hexagonal Bi2Ge2Te5 (P-3m1): calculated and measured properties

Formation energy
- calculated, rev-vdW-DF2: -0.16 eV/atom
- calculated, rVV10: -0.168 eV/atom
- calculated, r2SCAN+D4: -0.149 eV/atom
- calculated, vdW-DF-cx: -0.159 eV/atom
- calculated, vdW-DF3-opt2: -0.159 eV/atom
- calculated, DFT (LDA): -0.136 eV/atom
- calculated, r2SCAN+rVV10: -0.155 eV/atom
- experiment: -210 kJ/mol, or -0.2418 eV/atom (formation enthalpy, powder, 298 K, EMF of concentration cells)